| Compound | Symmetry | System | Method | Calculated smallest direct gap [eV] | expt. |
|---|---|---|---|---|---|
| zinc metastannate | C2/m, No. 12 | ε = +3% along [001], all other strain components zero | DFT-LDA | 0.884 | unstrained ZnSnO3 (R-3): band gap 3.7 eV (powder, optical absorption) |
| zirconium titanate | Pmn21, No. 31 | (001) in-plane biaxial strain of -2% | GGA-PBE | 3.695 | unstrained ZrTiO4 (alloy, Pbcn): band gap 3.65 eV (diffuse reflectance at room temperature) |
| indium gallium zinc oxide | Imma, No. 74 | - | GGA-PBE | 1.484 | ZnInGaO4 (R-3m): band gap 3.5 eV (single crystal) |
| orthorhombic barium chloride | Pnma, No. 62 | (100) in-plane biaxial strain of +0.75% | HSE06@PBE | 6.372 | - |